Simulation summary

Q: What does HSE06 give for HgInPTe in No. 160 (remark: without spin-orbit coupling)?
A: The computed energy gap is 0.1 eV.

Task: estimate the HSE06 result for Ca2TiO4 in No. 227.
Answer: computed energy gap 5.7 eV

Q: What does r2SCANh give for Sc4Nb4(PO4)8(SO4)3(SeO4) in No. 1?
A: The computed energy gap is 4.0 eV.

Q: What does DD-r2SCANH with spin-orbit coupling give for TlSrAsO4 in No. 19?
A: The computed energy gap is 5.7 eV.

Task: estimate the HSE06+D3 result for CuAuInAlTe4 in No. 82.
Answer: computed energy gap 1.3 eV

Q: What does r2SCAN+rVV10 give for SrRhSb in P21/c?
A: The computed energy gap is 0.0 eV.

Q: What does HSE06 give for ordered Ba0.5Ca0.5MgPF in No. 129?
A: The computed energy gap is 2.3 eV.

Q: What does HSE06 give for SrYCuS3 in Pnma?
A: The computed energy gap is 2.2 eV.

Q: What does r2SCAN+rVV10 give for AgMg2InS4 in No. 31?
A: The computed energy gap is 2.2 eV.

Q: What does HSE06 give for Al5Sb3Te3 in No. 8?
A: The computed energy gap is 1.7 eV.

Task: estimate the r2SCAN result for Rh6Al19 in No. 12.
Answer: computed energy gap 0.0 eV

Q: What does r2SCAN give for ErNiO3 in No. 62 (remark: 4f levels left out)?
A: The computed energy gap is 0.2 eV.

Measurements on SrP2 (P21/c) find a band gap of 1.3 eV (UV-vis spectroscopy).
Q: What does r2SCAN give for SrP2 in P21/c?
A: The computed energy gap is 1.1 eV.

In experiments on LaVO4 (P21/c), the optical gap is 3.4 eV (roughly, from a Tauc plot that assumes an indirect gap, at room temperature, by diffuse reflectance, on a polycrystal).
Task: estimate the DD-RSH-CAM with spin-orbit coupling result for tetragonal LaVO4 in I41/amd.
Answer: computed energy gap 6.2 eV

Task: estimate the HSE06 result for monoclinic Rb2MoO4.
Answer: computed energy gap 6.0 eV

Q: What does HSE06 give for AuTi7(CO3)16 in No. 2?
A: The computed energy gap is 1.5 eV.